Crystal	Space group	System	Method	Remark	V/N [Å^3/atom]	lab value
SiGe	P-3m1	-1.2% biaxial strain in the (0001) plane	Tersoff (force field)	-	20.9	-
MnNiZn2	P4/mmm	-	DFT-LDA	-	11.5	-
Cu3Se2	Cmm2	-2.4% biaxial strain in the (001) plane	DFT (PBE)	doubtful: it relaxed to a cell whose proportions differ from the given one's by over 8%	17.6	unstrained Cu3Se2 (P-421m): volume 17.56 Å³/atom (diffraction)
ordered Si0.5Ge0.25Sn0.25	P3m1	uniaxial strain ε = +1.6% along [11-20]	DFT (PBEsol)	-	24.2	-
antiferrodistortive SrTiO3	-	(001) in-plane biaxial strain of -1%	DFT-LDA	-	11.3	unstrained SrTiO3 (I4/mcm): volume 11.84 Å³/atom (diffraction)
Pd3NiGe2Si2	Pm	-	MACE-MPA-0 (machine-learned potential)	-	14.9	-
Sr2PdAu3Ge4	Ibam	Ibam order with 25% unlike pairs	r2SCAN meta-GGA	-	21.0	-
hollandite KRu4O8	-	-	DFT (PBE)	-	12.0	volume 11.75 Å³/atom (diffraction)
4H-ZnSe	-	-	DFT (PBE)	-	23.8	ZnSe (F-43m): volume 22.55 Å³/atom (diffraction)
TaVS5	I4mm	-	DFT (PBE)	-	31.9	-
Pd3Bi2Se2	R-3m	-	DFT (PBEsol)	-	20.9	-
Y2FeO4	I4/mmm	at 4 gigapascals	MACE-MPA-0 (machine-learned potential)	-	12.8	-
ordered CdS0.625Se0.375	Pm	uniaxial strain ε = +1% along [001]	PET-MAD-S 1.6 (machine-learned potential)	-	26.6	-
ordered In0.25Ga0.25Al0.5Sb	P-4m2	-	r2SCAN meta-GGA	-	30.6	-
Hf2Ni2GeSi3	Pm	-	DFT (PBEsol)	-	14.9	-
cubic BaTiO3	Pm-3m	-	MACE-MPA-0 (machine-learned potential)	-	13.1	volume 12.87 Å³/atom (diffraction)
ordered Ga0.5Al0.5N	P3m1	(0001) in-plane biaxial strain of -0.8%	PET-OMat-S (machine-learned potential)	-	11.0	-
Hf2Ti3B2C3	Cm	(010) in-plane biaxial strain of -1%	DFT (PBE)	-	11.6	-
ordered Mg0.5Zn0.5O	Pmn21	at 10 gigapascals	r2SCAN+rVV10	-	11.0	-
Pb2Ge2Se3Te3	Cm	+1.5% uniaxial strain along [010]	PET-OMat-S (machine-learned potential)	-	29.1	-
Sn2SiC	R3m	at 6 gigapascals	rev-vdW-DF2	-	18.8	-
LaNdH6	R-3m	-	PET-OMat-S (machine-learned potential)	-	10.4	-
tetragonal Ruddlesden-Popper Sr3Hf2O7	I4/mmm	at 6 gigapascals	DFT (PBEsol)	-	13.9	-
beta-CuSe	-	uniaxial strain ε = +0.75% along [001]	r2SCAN meta-GGA	-	19.8	unstrained CuSe (P63/mmc): volume 19.31 Å³/atom (diffraction)
LuInSi2O7	C2	-	DFT (PBE)	-	12.7	-
NaCl-type SnP	-	-	r2SCAN+rVV10	-	21.2	-
Ba3TiO5	I4/mcm	-	PET-OMAD-S+D3(BJ) (machine-learned potential)	-	16.7	-
Ga6P5As	C222	-	r2SCAN meta-GGA	-	20.6	-
GeSi2O6	C2	-	MACE-MPA-0 (machine-learned potential)	-	13.6	-
HfZrNi2Al2	Amm2	-2% biaxial strain in the (001) plane	PET-OMat-S (machine-learned potential)	-	15.5	-
ordered Ba0.5Sr0.5Zr0.5Ti0.5O3	F-43m	(001) in-plane biaxial strain of +2%	optB88-vdW	-	13.9	-
CdSiN2	R3m	-	PET-OMat-S (machine-learned potential)	-	12.5	-